DFT results

At the r2SCAN+rVV10 level, Mo2VSe2Te4 (space group P3m1, no. 156) ((0001) biaxial strain, ε = -1%) shows a lattice parameter a of 3.447 angstrom, a c of 21.36 angstrom, a crystal density of 6.882 g cm⁻³, a mean distance to the closest neighbouring atom of 2.647 angstrom, a d_min(Mo–first shell) of 2.707 angstrom and a maximum first-shell Mo–neighbour separation r_max of 2.709 angstrom.
According to r²SCAN, In5Al3N4Sb4 (space group R3m, no. 160) has a crystal density of 5.905 g cm⁻³, a mean distance to the closest neighbouring atom of 2.337 angstrom, a lattice parameter a of 3.422 angstrom, a c of 99.66 angstrom and a mean N-site bond distance (CN = 4) of 2.093 angstrom.
According to HSEsol+SOC, La3RhS2 (space group I4/mmm, no. 139) has a calculated Eg of 0.00 eV.
At the r2SCAN+D3(BJ) level, ordered SnS1.5Se0.5 (space group Pm, no. 6) shows an atomic volume of 24.1 Å3/atom.
At the PBEsol level, YGG (Y3Ga5O12) shows a frequency of the lowest Γ-point optical mode (negative values denote imaginary frequencies) of 101.9 1/cm.
According to mBEEF, Hf6NiGa2 (space group P-62m, no. 189) has a density of states N(E) averaged over approximately EF ± 0.2 eV of 1.015 states/eV per atom.
According to GAM, SrMnSn (space group P4/nmm, no. 129) has an atomic volume of 29.7 Å3/atom. In the lab, it shows a volume of 27.89 Å³/atom (diffraction).
According to rev-vdW-DF2, CoTeBr (space group P3m1) (on the lattice of RhTeBr) has a C33 of 13.51 GPa, a C44 of 7.10 GPa and a Hill-averaged Poisson ratio of 0.208.